DFT results

* AlSi2TaO8 in I-4m2, #119: LDA lowest zone-center optical phonon frequency (negative if imaginary) 48.48 1/cm, ⟨ε∞⟩ 4.118, static refractive index n(0) averaged over directions 2.029, birefringence Δn (ne − no) 0.078
* face-centered cubic Rh, 5 GPa: WC electronic density of states near the Fermi level (within about 0.2 eV) 1.271 states/eV per atom, mean magnitude of the group velocity on the Fermi surface 6.249 10⁵ m/s
* Sc2GaN3 in Immm, #71: GGA-PBE computed min. direct gap 1.710 eV
* ordered Hf0.5Ti0.5S2 in Cmmm, #65, +1.5% (001) biaxial strain: PET-OMAD-S (machine-learned potential) mean atomic volume 20.8 Å3/atom
* BiNbSe4, sheet, -1.5% uniaxial strain in its plane, at right angles to a shortest lattice vector: LDA cell parameter a 3.705 Å, unit-cell parameter b 6.753 Å, mean nearest-neighbour distance 2.606 Å, separation of the outermost nuclei along the surface normal 3.211 Å, shortest Bi nearest-neighbour distance 2.819 Å, longest Bi bond length in the first coordination shell 2.826 Å
* La2Ni2In in P4/mbm, #127, sheared by +3% between the [110] and [001] axes: GGA-PBEsol computed bandgap energy 0.00 eV; vs measured: unstrained La2Ni2In (tetragonal Mo2FeB2 type, P4/mbm): band gap 0 eV (metallic, no gap)
* ZnGeN2 in R3m, #160: PBE+D3(BJ) mean atomic volume 11.7 Å3/atom; vs measured: ZnGeN2 (Pna21): volume 11.40 Å³/atom (diffraction)
* ZnBi2Te4, sheet, +2.4% biaxial strain in its plane: revPBE VBM depth below vacuum 5.21 eV